Calculations on Al₅Pt₂Ni₂Ir (Cm, no. 8) with MACE-MPA-0 (machine-learned potential) yield a θD from elastic constants of 357.4 K.
With revPBE, we obtain for a neutral vacant Al site (site 2 of 3) in Al₃YO₆ (R3, no. 146) (simulation box of 40 atoms) a total spin moment per cell of 3 μB and a largest local spin magnetic moment μ_spin of 0.387 μB.
With HSE, we obtain for Br substituting for Se (next to 3 Be and 1 Zn) in BeZnSe2 (P3m1) (1 in 18) a calculated largest Eg near the Fermi energy of 2.778 eV, a calculated electronic gap between occupied and empty levels of 0.000 eV and a largest local spin magnetic moment μ_spin of 0.048 μB.
Calculations on GaAu (100) (Pnma, no. 62) (9.3-Å-thick slab) with r²SCAN yield a work function φ of 4.40 eV.
Calculations on Zr substituting for Y in YNbO4 (P2/c) (1 in 4) with r²SCAN (remark: doubtful: differences from other cells or methods may come from unequal k-meshes, smearings or other settings) yield a largest local spin magnetic moment μ_spin of 0.397 μB.
With PET-MAD-S 1.6 (machine-learned potential), we obtain for the (11-20) surface of Zn5S4Se (R3m) (7.8 Å film) an E_surf of 0.50 J m⁻².
With HSE06@PBE, we obtain for a thin film exposing the (110) face of InSb (thickness ~9 Å, P replacing the outermost Sb atoms) a calculated energy gap of 0.81 eV.
With GGA-PBEsol, we obtain for a Zn atom occupying an Al lattice site (site 2 of 3) in Al₇CuRu₈ (I4/mmm, no. 139) (1 in every 14 substituted) a density of electronic states g(E) within roughly 0.4 eV on either side of the Fermi level of 0.850 states/eV per atom.
Calculations on a neutral vacant O site (next to 2 Zr) in ordered Hf₀.₅Zr₀.₅O₂ (P-4m2, no. 115) (simulation box of 24 atoms) with GGA-PBEsol yield a maximum displacement of a host atom from its unrelaxed position of 0.082 Å.
Calculations on a N atom occupying an O lattice site (6-fold site) in hexagonal La₂O₃ (1 in every 18 substituted) with PBE+D3 (remark: doubtful: it includes the strain energy of another functional's geometry) yield a substitutional energy of 5.29 eV.
With r2SCAN+rVV10, we obtain for Ge₂SbGaTe₅ (P3m1, no. 156) a density of electronic states g(E) within roughly 0.4 eV on either side of the Fermi level of 0.292 states/eV per atom.
With PET-OMat-S (machine-learned potential), we obtain for the (11-20) surface of InBNP (R3m) (6.8 Å film) an E_surf of 0.90 J m⁻².
With SevenNet-l3i5+D3(BJ) (machine-learned potential), we obtain for ordered Zr₀.₅Ti₀.₅O₂ (001) (P2₁, no. 4) (10.3-Å-thick slab) an E_surf of 2.37 J m⁻².
With MACE-MPA-0 (machine-learned potential), we obtain for TiMoN (I41md) (remark: without LO-TO splitting) a highest-frequency Γ mode without LO–TO splitting of 527 cm-1.
Calculations on 3R-MoS₂ with LDA yield a V/N of 16.8 A^3/atom. Experiment gives it a volume of 17.61 Å³/atom (diffraction).
With rVV10, we obtain for the (110) surface of AlSb (F-43m) (8.8 Å film) an ionization energy of 4.93 eV. In experiments on it, the ionisation energy is 5.22 eV ((110) face).
Calculations on Ge₂Sc₂SeTe₄ (010) (Cm, no. 8) (8.6-Å-thick slab) with r²SCAN yield a CBM depth below vacuum of 3.89 eV.
Calculations on IrRu (Pmmn, no. 59) with GGA-PBE yield an enthalpy of formation of -0.03 eV atom⁻¹.
With GGA-PBE, we obtain for the (10-10) surface of SiGe (R-3m) (3.4 Å film, hydrogen-capped) a z_max − z_min of the non-H nuclei in the slab of 2.290 Å and a smallest separation between two non-hydrogen atoms of 2.348 Å.
With GGA-PBE, we obtain for a Mg atom occupying a Bi lattice site in a sheet of BiSbSe₃ (1 in every 4 substituted) (remark: doubtful: it includes the strain energy of another functional's geometry) a substitutional energy of -0.98 eV.
With PBEsol+SOC, we obtain for CsSrBr3 (Cm) (remark: doubtful: it includes the strain energy of another functional's geometry) an enthalpy of formation of -2.12 eV atom⁻¹.
With GGA-PBE, we obtain for the (11-20) surface of InGaS3 (R3c) (6.4 Å film) an ionization energy of 6.27 eV.
With GGA-PBEsol, we obtain for AgIrSi₂ (Pmn2₁, no. 31) a density of electronic states g(E) within roughly 0.2 eV on either side of the Fermi level of 0.338 states/eV per atom.
Calculations on a neutral monovacancy in fcc Au (simulation box of 27 atoms) with rVV10 (remark: doubtful) yield a density of electronic states g(E) within roughly 0.4 eV on either side of the Fermi level of 0.262 states/eV per atom.
With GGA-PBEsol, we obtain for ordered InGa₀.₅Al₀.₅O₃ (R3, no. 146) a calculated energy gap of 2.15 eV.
With GGA-PBEsol, we obtain for B₆P₅N (P31m, no. 157) a V/N of 10.5 A^3/atom.
Calculations on NiCoFe₂ (110) (P4/mmm, no. 123) (8.1-Å-thick slab) with r²SCAN (remark: doubtful: it includes the strain energy of another functional's geometry) yield an E_surf of 2.04 J m⁻².
Calculations on AlIn₂PSb₂ (010) (Cm, no. 8) (8.8-Å-thick slab) with PET-OMAD-S (machine-learned potential) yield an E_surf of 0.53 J m⁻².
With GGA-PBEsol, we obtain for Mo3Ni2 (C2/m) (remark: doubtful: it includes the strain energy of another functional's geometry) an enthalpy of formation of -0.02 eV atom⁻¹.
Calculations on Fe₃Re (0001) (P6₃/mmc, no. 194) (8.0-Å-thick slab) with r²SCAN (remark: doubtful) yield a density of electronic states g(E) within roughly 0.2 eV on either side of the Fermi level of 1.387 states/eV per atom.
Calculations on a nanosheet of Hf₃S₃TeSe₂ with GGA-PBE (remark: doubtful: the cell and its end members may not have kept one structure) yield a mixing energy relative to isostructural HfSTe and HfSSe sheets of 0.898 meV per atom.
With LDA, we obtain for the (11-20) surface of Mg2PCl (P-6m2) (9.0 Å film) a CBM depth below vacuum of 3.81 eV.